Calculated properties

When sodium metaborate [R-3c, No. 167] (gap: HSE06, wavelength: 589, thickness: 500) is calculated with an independent-particle absorption spectrum (r²SCAN, shifted to HSE06's gap), the theoretical blueshift of the optical absorption onset from the electronic band gap is 0.88 eV, the real part of the complex refractive index at 589 nm is 1.55 and the birefringence at a wavelength of 589 nm is 0.101. Experimentally, NaBO2 (R-3c) has a refractive index of 1.461 (at 589 nm, least principal value).

When GeAsF7 [R3m, No. 160] is calculated with rev-vdW-DF2, the volumetric mass density is 2.81 g cm⁻³.

We ran DFT (r2SCAN) on monoclinic GeP [C2/m] and found that its volume per atom is 22.8 Å3/atom. In experiments on it, the volume is 20.75 Å³/atom (90 K, diffraction).

When DyPt2In [P63/mmc, No. 194] is calculated with DFT-PBE (remark: 4f moments left out), the magnetic moment per atom is 0.00 μB per atom.

We ran r²SCANh on CuBS2 [R-3m, No. 166] and found that its magnetic moment per atom is 0.00 μB per atom.

We ran hybrid DFT (HSE06) on Ag3AuS2 [R-3m, No. 166] and found that its theoretical Eg^dir is 1.90 eV.

We ran DFT-PBE on lead orthophosphate [Cm, No. 8] and found that its volume per atom is 14.8 Å3/atom. As measured, Pb3(PO4)2 (C2/c) has a volume of 13.93 Å³/atom (diffraction).

We ran DFT (LDA) on BiZnO2Cl [P4mm, No. 99] (compare: mixture) and found that its theoretical LDA band gap is 1.70 eV.